carbon (R-3m) by LDA -> volume 9 Å³ per atom; vs experiment: C (Fd-3m): volume 5.67 Å³/atom (diffraction)
Cs2 F6 Mo1 Tl1 (Fm-3m) by HSE06@PBE -> theoretical band gap 3.5 eV